Crystal & Symmetry & System & Method & Remark & Result & measured \\
\hline
chalcopyrite MgP$_2$Si & I-42d & at the r2SCAN geometry & HSE06 & - & calculated band gap 2.00 eV & band gap = 2.34 eV (chalcopyrite, UV-vis-NIR transmittance) \\
L12 AuCu$_3$ & - & - & r2SCAN & - & length of lattice vector a 3.734 Å & a = 3.748 Å (L1_2, 298 K) \\
Fe$_2$GaMn & Fm-3m & - & rev-vdW-DF2 & - & length of lattice vector a 5.650 Å & - \\
SiU$_3$ & I4/mcm & - & r2SCAN+D4 & - & heat of formation -0.26 eV atom⁻¹ & formation enthalpy = -100 kJ/mol (fluorine bomb calorimetry) \\
monoclinic BLiO$_2$ & - & - & r2SCAN+D3 & - & atomic volume 8.9 A^3/atom & volume = 9.26 Å³/atom (diffraction) \\
chalcopyrite As$_2$GeMn & - & - & rVV10 & - & heat of formation 0.06 eV atom⁻¹ & - \\
spinel CdCr$_2$S$_4$ & Fd-3m & - & HSE06 & - & ion-clamped dielectric constant 7.31 & electronic permittivity = 6.9 (295 K, far-infrared spectra) \\
NdO$_4$V & I4$_1$/amd & - & HSE06 & - & atomic volume 14.5 A^3/atom & volume = 14.39 Å³/atom (diffraction) \\
chalcopyrite CuInS$_2$ & - & - & RPBE & - & compressional wave velocity v$_p$ 4.49 km/s; shear sound velocity 2.37 km/s; T$_D$ 275 K & Debye temperature = 264 K (bulk) \\
La$_3$Te$_4$ & I-43d & - & r2SCAN & - & heat of formation -1.86 eV atom⁻¹ & - \\
hcp Sc & P63/mmc & - & vdW-DF2 & - & spin contribution to the Sc magnetic moment 0.00 μ_B & - \\
LuPrSe$_3$ & Cmcm & - & BEEF-vdW & - & heat of formation -1.86 eV atom⁻¹ & - \\
cotunnite-type SrH2 & Pnma & - & r2SCAN & - & heat of formation -0.66 eV atom⁻¹ & formation enthalpy = -42.3 kcal/mol (distorted PbCl2 type) \\
A15 SiV$_3$ & Pm-3n & - & optB88-vdW & - & shear modulus of a randomly oriented polycrystal 40.0 GPa; Young's modulus (isotropic average) 112 GPa; Poisson coefficient ν in the isotropic approximation 0.405; elastic stiffness coefficient c$_{11}$ 226 GPa; elastic stiffness coefficient c$_{12}$ 183 GPa; elastic stiffness coefficient c$_{13}$ 183 GPa & Young's modulus = 213 GPa (ultrasonic), Poisson's ratio = 0.298, C11 = 233.6 GPa (A15, single crystal, 77 K), C12 = 151 GPa (single crystal, 77 K, ultrasonic) \\
chalcopyrite As$_2$CdSi & I-42d & - & RPBE & of the electrons alone, at long wavelengths & index of refraction (n) 3.78; birefringence 0.0805 & - \\
B1 LaS & - & - & PBEsol & - & atomic volume 24.4 A^3/atom & volume = 25.08 Å³/atom (diffraction) \\
rhombohedral Bi$_2$Te$_3$ & - & - & r2SCAN+D3 & without LO-TO splitting & highest-frequency Γ mode without LO–TO splitting 146 cm^-1 & highest zone-centre phonon = 134 cm⁻¹ (single crystal, 298 K, A1g Raman mode, bulk, Raman spectroscopy) \\
scheelite CaO$_4$W & - & - & LAK & - & bulk modulus B 89 GPa & bulk modulus = 77 GPa (scheelite, powder, high-pressure X-ray diffraction) \\
rock-salt RbI & Fm-3m & - & HSEsol & - & calculated band gap 4.79 eV & band gap = 6.1 eV (rocksalt) \\
Ir$_3$La & R-3m & - & LAK & - & atomic volume 19.2 A^3/atom & - \\
orthoferrite FeO$_3$Tm & - & - & HSEsol & - & heat of formation -2.88 eV atom⁻¹ & - \\
Heusler Ni$_2$SnV & - & - & BEEF-vdW, with its ensemble's spread & - & heat of formation -0.11 eV atom⁻¹ & - \\
wolframite-type O$_4$WZn & - & - & HSEsol & - & bulk modulus B 168 GPa & bulk modulus = 145 GPa (wolframite) \\
alpha-O$_2$Te & P4$_1$2$_1$2 & - & HSE06+D3 & - & atomic volume 14.3 A^3/atom & volume = 14.66 Å³/atom (diffraction) \\
BiKSe$_2$ & R-3m & - & rVV10 & - & atomic volume 31.1 A^3/atom & volume = 30.22 Å³/atom (298 K, diffraction) \\
green phase BaCuHo$_2$O$_5$ & - & - & LDA & - & length of lattice vector a 11.906 Å; unit-cell parameter b 5.540 Å; c 6.971 Å & a = 12.182, b = 5.663, c = 7.134 Å (diffraction, on the paper's own axes) \\
α-NaS$_2$Sb & - & - & LDA & - & atomic volume 22.0 A^3/atom & NaS2Sb (P-1): volume = 23.95 Å³/atom (diffraction) \\
Cs3Nb2AsSe11 & Cc & - & r2SCAN0 & - & calculated E$_g$ (direct) 2.97 eV & - \\
Co$_2$MnSn & Fm-3m & - & PBEsol & - & magnetic moment per atom 1.25 μB/atom & saturation moment per atom = 1.27 μB \\
B$_3$Ca$_4$LaO$_{10}$ & Cm & - & optB86b-vdW & - & length of lattice vector a 8.134 Å; unit-cell parameter b 16.058 Å; c 3.619 Å; β 101.33 degrees & a = 8.168, b = 16.081, c = 3.63 Å (X-ray diffraction, on the paper's own axes) \\
γ-BrCu & - & - & r2SCAN+rVV10 & - & calculated band gap 0.88 eV & band gap = 2.98 eV (zincblende) \\
I$_6$TeTl$_2$ & P2$_1$/c & - & AM05 & - & atomic volume 42.3 A^3/atom & volume = 40.12 Å³/atom (diffraction) \\